DFT results

Task: estimate the DFT-HSE06 result for Li2CuO2 in C2/m.
Answer: calculated energy gap between occupied and unoccupied states 2.911 eV and highest spin magnetic moment among all atomic sites 0.668 Bohr magnetons
When Li2CuO2 (orthorhombic Immm) is measured, the ordered moment is 0.963 μB (single crystal, for Cu, 2 K, single-crystal neutron diffraction).